Calculated properties

With r2SCANh, we obtain for CsLi2AsO4 (I-42m) a calculated band gap of 5.10 eV.
With PBEsol+DMFT, we obtain for NiZrGeAs (P4/nmm) a largest lasting moment of a d shell in the paramagnet of 0.137 μB, a largest instantaneous moment of a d shell of 0.979 μB and a mass enhancement of the quasiparticles of 1.242.
With PBEsol, we obtain for Sr4ZnCd (P4/nmm) a density of 3.979 g/cm³, a mean distance to the nearest neighbour of 3.380 Å, a lattice constant a of 3.935 Å, a lattice constant c of 28.48 Å and a mean distance from the Sr site to its first shell of neighbours of 3.759 Å.
With r²SCAN, we obtain for In3Ga2As5 (C2) a hole mass (harmonic mean over directions) of 0.078 m_e.
With OFR2, we obtain for MoFe2Pt3 (P4/mmm) (-2.4% biaxial strain in the (001) plane) a density of states within about 0.2 eV of the Fermi level of 0.643 states/eV per atom, a spin polarisation near the Fermi level of -6.29 % and a largest spin moment on one atom of 2.921 μB.
With HSE06, we obtain for SrBi2O6 (P-31m) (at 7.5 GPa) a volume of 14.7 Å³/atom. Measurements on SrBi2O6 (P-31m) at ambient pressure find a volume of 15.77 Å³/atom (diffraction).
Calculations on FePTe (P21/c) with AM05 (remark: doubtful: it includes the strain energy of another functional's geometry) yield a formation energy of -0.47 eV/atom.
With PBEsol, we obtain for Y4Hf3Zr3O18 (Cm) (at 2.5 GPa) a hole mass (harmonic mean over directions) of 1.252 m_e.
Calculations on C10H12Cl2AuN4O2 (P-1) with r2SCAN+D3(BJ) yield a density of 2.532 g/cm³, a mean distance to the nearest neighbour of 1.271 Å, a lattice constant a of 3.800 Å, a lattice constant b of 7.451 Å, a lattice constant c of 11.47 Å and a mean distance from the Au site to its 2 nearest neighbours of 2.092 Å.
With PBEsol, we obtain for Na6H2ClF3 (Cm) a calculated smallest direct gap of 3.639 eV.
With r2SCAN+rVV10, we obtain for Co3RuNi4Si4 (Cm) a spin polarisation near the Fermi level of -32.53 % and a largest spin moment on one atom of 1.281 μB.
With WC, we obtain for YTiPt6 (P4/mmm) a density of states within about 0.2 eV of the Fermi level of 0.487 states/eV per atom.